Computed values

| Compound | Symmetry | Method | Volume [Å³/atom] | expt. |
|---|---|---|---|---|
| CsTlBa2V2O8 | P3 | r2SCAN | 19.4 | - |
| BaSrSi4 | P-3m1 | r2SCAN | 24.5 | - |
| CaHf3C2N2 | R-3m | r2SCAN | 12.8 | - |
| GdVO4 | I41/amd | r2SCAN | 13.8 | volume = 13.63 Å³/atom (diffraction) |
| NaYMgTeSe2 | R3m | r2SCAN | 27.9 | - |
| BaTi2O5 | C2 | r2SCAN | 12.8 | volume = 12.70 Å³/atom (293 K, diffraction) |
| AlTa3N6 | Ia-3 | r2SCAN | 11.1 | - |
| ilmenite-type LiAsO3 | R-3 | HSE06 | 9.5 | volume = 9.48 Å³/atom (diffraction) |
| PdBi2 | I4/mcm | r2SCAN+rVV10 | 24.1 | PdBi2 (I4/mmm): volume = 24.46 Å³/atom (diffraction) |
| ZnBeS2 | P-4m2 | HSE06 | 17.0 | - |
| CdZnAl4O8 | F-43m | r2SCAN | 10.0 | - |
| NaCu3HfTiO6 | P6322 | r2SCAN | 12.6 | - |
| LiIn4AlSe3S5 | R3m | r2SCAN+rVV10 | 22.3 | - |
| Al2SnS4 | I4 | r2SCAN | 23.6 | - |
| CaNiGa3 | Pm-3m | r2SCAN | 19.0 | - |
| SiS2F12 | R-3 | HSE06+D3 | 14.9 | - |